DD-r2SCANH run on ZrPd2O6 in P-31m, Ir substituting for Pd, 1 in 6 (remark: doubtful: the run may have ended in a false, metastable or unconverged electronic or spin state) finished: calculated widest band gap in the vicinity of the Fermi level = 0.644 eV, calculated energy of the lowest unoccupied state relative to the highest occupied state = 0.000 eV, largest on-site spin moment = 0.655 μB
DFT-PBEsol run on LaSe2 in C2/m, I substituting for Se (4-fold site), 1 in 20 finished: calculated widest band gap in the vicinity of the Fermi level = 0.305 eV, calculated energy of the lowest unoccupied state relative to the highest occupied state = 0.000 eV [measured: LaSe2 (P21/c): band gap = 1.06 eV (film, optical transmission)]
DFT-HSE06 run on hexagonal Hg2NBr, Te_Br defect (6-fold site), 1/8 substitution finished: calculated widest band gap in the vicinity of the Fermi level = 0.583 eV, calculated energy of the lowest unoccupied state relative to the highest occupied state = 0.000 eV
RS-DDH run on Al3 N8 Sc5 in P4mm, no. 99 finished: calculated widest band gap in the vicinity of the Fermi level = 1.192 eV, calculated energy of the lowest unoccupied state relative to the highest occupied state = 1.192 eV
MS0 run on hexagonal Ga2S3 in P61, B substituting for Ga (site 2 of 2), 1 in 12 finished: calculated widest band gap in the vicinity of the Fermi level = 2.492 eV, calculated energy of the lowest unoccupied state relative to the highest occupied state = 2.492 eV [measured: undoped Ga2S3 (monoclinic, Cc): band gap = 3.05 eV (single crystal, 300 K, thermoreflectance)]
BEEF-vdW run on Br6 Pb1 Rb4 in R-3c, no. 167, Se_Br defect, 8.33% Se doping finished: calculated widest band gap in the vicinity of the Fermi level = 3.074 eV, calculated energy of the lowest unoccupied state relative to the highest occupied state = 0.246 eV
DFT-HSE06 run on Br2 I1 Tl1 in P63/mmc, no. 194, Te_I defect, 1/8 substitution (remark: doubtful: the run may have ended in a false, metastable or unconverged electronic or spin state) finished: calculated widest band gap in the vicinity of the Fermi level = 0.994 eV, calculated energy of the lowest unoccupied state relative to the highest occupied state = 0.525 eV
DFT-HSE06 run on Te2Se, neutral Te vacancy (3-fold site) in a sheet, 48-atom cell (remark: doubtful: the cells may differ in a second way, such as a distortion that only some of them made, so their differences needn't come from the stated change) finished: calculated widest band gap in the vicinity of the Fermi level = 1.313 eV, calculated energy of the lowest unoccupied state relative to the highest occupied state = 1.313 eV
HSEsol run on F2 Hg1 in Fm-3m, no. 225, Zn_Hg defect, 1/16 substitution finished: calculated widest band gap in the vicinity of the Fermi level = 2.762 eV, calculated energy of the lowest unoccupied state relative to the highest occupied state = 2.762 eV
DFT-HSE06 run on HgZn3S2Se2 in P3m1, neutral Se-on-S antisite (site 2 of 4), 48-atom cell finished: calculated widest band gap in the vicinity of the Fermi level = 1.108 eV, calculated energy of the lowest unoccupied state relative to the highest occupied state = 1.108 eV
DFT (LDA) run on Zn2HfO4 in Imma finished: calculated widest band gap in the vicinity of the Fermi level = 2.096 eV, calculated energy of the lowest unoccupied state relative to the highest occupied state = 2.096 eV
DD-RSH-CAM run on O5 Si1 Sn1 Zn1 in Amm2, no. 38 finished: calculated widest band gap in the vicinity of the Fermi level = 4.960 eV, calculated energy of the lowest unoccupied state relative to the highest occupied state = 4.960 eV
DFT-r2SCAN run on Al3 Ga1 P3 Sb1 in R3m, no. 160 finished: calculated widest band gap in the vicinity of the Fermi level = 0.901 eV, calculated energy of the lowest unoccupied state relative to the highest occupied state = 0.901 eV
DFT-HSE06 run on Ba2 Ca1 Se4 Sr1 in P2/m, no. 10 finished: calculated widest band gap in the vicinity of the Fermi level = 2.796 eV, calculated energy of the lowest unoccupied state relative to the highest occupied state = 2.796 eV
DFT-r2SCAN run on Cs1 Li2 Sb1 in Pmmn, no. 59, Sn_Sb defect, 1/8 substitution finished: calculated widest band gap in the vicinity of the Fermi level = 0.711 eV, calculated energy of the lowest unoccupied state relative to the highest occupied state = 0.132 eV
DFT-r2SCAN run on Br4 Cs3 Rb1 in I4/mmm, no. 139, Na_Rb defect, 1/5 substitution finished: calculated widest band gap in the vicinity of the Fermi level = 4.735 eV, calculated energy of the lowest unoccupied state relative to the highest occupied state = 4.735 eV
DFT-HSE06 run on As3 In4 Sb1 in P1, no. 1, neutral O_i defect, periodic cell with 32 atoms finished: calculated widest band gap in the vicinity of the Fermi level = 0.354 eV, calculated energy of the lowest unoccupied state relative to the highest occupied state = 0.354 eV
r2SCAN+rVV10 run on Cd2 Mg2 S3 Se1 in Cm, no. 8, neutral Mg_i defect, periodic cell with 32 atoms finished: calculated widest band gap in the vicinity of the Fermi level = 0.974 eV, calculated energy of the lowest unoccupied state relative to the highest occupied state = 0.819 eV
r2SCANh run on As2 Cd1 Cs2 Sr1 in P-4m2, no. 115 finished: calculated widest band gap in the vicinity of the Fermi level = 1.415 eV, calculated energy of the lowest unoccupied state relative to the highest occupied state = 1.415 eV
DFT (LDA) run on As1 K1 S3 in P21, no. 4, neutral V_As defect, periodic cell with 30 atoms finished: calculated widest band gap in the vicinity of the Fermi level = 0.639 eV, calculated energy of the lowest unoccupied state relative to the highest occupied state = 0.079 eV
DFT-HSE06 run on As5 B1 Ga4 in R3m, no. 160 finished: calculated widest band gap in the vicinity of the Fermi level = 0.638 eV, calculated energy of the lowest unoccupied state relative to the highest occupied state = 0.638 eV
HISS run on wolframite-type ScNbO4 in P2/c, no. 13, Sn_Nb defect, 1/8 substitution finished: calculated widest band gap in the vicinity of the Fermi level = 4.768 eV, calculated energy of the lowest unoccupied state relative to the highest occupied state = 0.242 eV, M_tot per cell = 1 μB, largest on-site spin moment = 0.404 μB [measured: ScNbO4 (P2/c): optical gap = 4.8 eV (from a fit with excitons, not a Tauc plot, at room temperature, by diffuse reflectance, on a powder)]
DFT-HSE06 run on SrSiO3 in Pm-3m, Ti substituting for Sr, 1 in 8 (remark: doubtful) finished: calculated widest band gap in the vicinity of the Fermi level = 2.922 eV, calculated energy of the lowest unoccupied state relative to the highest occupied state = 2.030 eV, M_tot per cell = 2 μB, largest on-site spin moment = 1.702 μB
DFT-HSE06 run on Cs1 K1 Sn1 Zn1 in Amm2, no. 38, neutral Cs_K defect, periodic cell with 32 atoms finished: calculated widest band gap in the vicinity of the Fermi level = 0.844 eV, calculated energy of the lowest unoccupied state relative to the highest occupied state = 0.844 eV
DSH run on 1T-HfS2 in P-3m1, Pt substituting for Hf, 1 in 9 finished: calculated widest band gap in the vicinity of the Fermi level = 2.132 eV, calculated energy of the lowest unoccupied state relative to the highest occupied state = 2.132 eV [measured: undoped HfS2 (CdI2-type layered hexagonal, P-3m1): band gap = 2.01 eV (single crystal, 300 K, optical absorption)]
r2SCAN+rVV10 run on Co1 O8 Sr4 Ti1 in Cmmm, no. 65, neutral V_O defect (next to 1 Co), periodic cell with 28 atoms (remark: doubtful: the run may have ended in a false, metastable or unconverged electronic or spin state) finished: calculated widest band gap in the vicinity of the Fermi level = 0.594 eV, calculated energy of the lowest unoccupied state relative to the highest occupied state = 0.345 eV
TM run on YAlO3 in Pnma finished: calculated widest band gap in the vicinity of the Fermi level = 5.754 eV, calculated energy of the lowest unoccupied state relative to the highest occupied state = 5.754 eV
HSE06+SOC run on C1 Mg1 N2 in R-3m, no. 166 finished: calculated widest band gap in the vicinity of the Fermi level = 5.155 eV, calculated energy of the lowest unoccupied state relative to the highest occupied state = 5.155 eV
DFT-HSE06 run on Ca2MgPAs in Cmc21, neutral As vacancy, 30-atom cell finished: calculated widest band gap in the vicinity of the Fermi level = 0.728 eV, calculated energy of the lowest unoccupied state relative to the highest occupied state = 0.186 eV, M_tot per cell = 1 μB, largest on-site spin moment = 0.041 μB
DFT-PBEsol run on InVO4-V, Bi_In defect, 1/4 substitution finished: calculated widest band gap in the vicinity of the Fermi level = 1.207 eV, calculated energy of the lowest unoccupied state relative to the highest occupied state = 1.207 eV
DFT-PBEsol run on AlN in Fm-3m, Mn substituting for Al, 1 in 16 finished: calculated widest band gap in the vicinity of the Fermi level = 1.707 eV, calculated energy of the lowest unoccupied state relative to the highest occupied state = 0.000 eV [measured: undoped AlN (phase not stated): band gap = 6.2 eV (298 K, second group's measurement, ±0.1 eV, optical absorption)]
DFT-PBEsol run on rocksaline MgMoN2, Ge_Mo defect, 25% Ge doping finished: calculated widest band gap in the vicinity of the Fermi level = 0.687 eV, calculated energy of the lowest unoccupied state relative to the highest occupied state = 0.687 eV